Computed values

| Formula | Symmetry | System | Functional | V/N [A^3/atom] | observed |
|---|---|---|---|---|---|
| IrRh2Sn | I4/mmm | uniaxial [001] strain of +1.2% | MACE-MPA-0 (machine-learned potential) | 15.4 | - |
| rock-salt sodium chloride | - | - | SevenNet-0 (machine-learned potential) | 23.0 | volume = 22.19 Å³/atom (diffraction) |